Calculated properties

Calculations on H4HfV2 [I4_1/a] with PET-OMat-S (machine-learned potential) yield a volume of 8 Å³ per atom. With PBE, we obtain for Al2Ga2Lu3O12Sc [R3] a volume of 11 Å³ per atom. With PET-OMat-S (machine-learned potential), we obtain for AgIn3Na2S6 [C2/m] a volume of 21 Å³ per atom. Calculations on MgO4Ti2 [Cmcm] with PBE yield a volume of 10 Å³ per atom. With bond-order (force field), we obtain for Cd2SeTe [P3m1] a volume of 31 Å³ per atom. With PBEsol, we obtain for GeHf2O8Sn [P2] a volume of 11 Å³ per atom. Experimentally, In2Te5 (C2/c) has a volume of 35.19 Å³/atom (diffraction). With r2SCAN+D3(BJ), we obtain for In2Te5 [Cmc21] a volume of 35 Å³ per atom. With SevenNet-0 (machine-learned potential), we obtain for GeMgO6SnZn [R3] a volume of 11 Å³ per atom. Measurements on GeMgO3 (R-3) find a volume of 9.67 Å³/atom (diffraction). With PBEsol, we obtain for ilmenite-type GeMgO3 [R-3] a volume of 10 Å³ per atom. With PBE+D3(BJ), we obtain for VPt3Se8 [P-3m1] a volume of 20 Å³ per atom. Calculations on NiRuSi4 [P4/mmm] with SevenNet-l3i5 (machine-learned potential) (remark: doubtful: it relaxed to a cell whose proportions differ from the given one's by over 8%) yield a volume of 14 Å³ per atom. Calculations on Al2GaO6Sc [R3] with SevenNet-l3i5 (machine-learned potential) yield a volume of 10 Å³ per atom. With r2SCAN, we obtain for HgIn4MgS8 [F-43m] a volume of 23 Å³ per atom. As measured, NZr (Fm-3m) has a volume of 11.99 Å³/atom (diffraction). Calculations on NZr [P6_3/mmc] with PBEsol yield a volume of 12 Å³ per atom. With PBEsol, we obtain for AlInN5Sc3 [I4mm] a volume of 11 Å³ per atom. With LDA, we obtain for Ta3NbP4 [C2] a volume of 15 Å³ per atom. Experiment gives CaTe (Fm-3m) a volume of 31.93 Å³/atom (diffraction). With PET-MAD-S 1.6 (machine-learned potential), we obtain for rock-salt CaTe a volume of 33 Å³ per atom. Measurements on Si2W (I4/mmm) find a volume of 13.48 Å³/atom (diffraction). Calculations on Si2W [Fmmm] with PBE yield a volume of 14 Å³ per atom. When CCdO3 (R-3c) is measured, the volume is 11.39 Å³/atom (diffraction). With RPBE, we obtain for calcite-type CCdO3 a volume of 13 Å³ per atom. Calculations on LiNaSe [F-43m] with PBE yield a volume of 23 Å³ per atom. Measurements on NaF (Fm-3m) find a volume of 12.49 Å³/atom (341 K, diffraction). Calculations on rock-salt NaF [Fm-3m] with PBEsol yield a volume of 13 Å³ per atom. Experiment gives B2Hf (P6/mmm) a volume of 9.90 Å³/atom (diffraction). Calculations on B2Hf [Cmmm] with RPBE yield a volume of 10 Å³ per atom. As measured, Br3CsPb (Pnma) has a volume of 39.66 Å³/atom (293 K, diffraction). With PET-OMAD-S+D3(BJ) (machine-learned potential), we obtain for orthorhombic Br3CsPb a volume of 34 Å³ per atom. Calculations on Na3S2O [P3] with r2SCAN yield a volume of 19 Å³ per atom.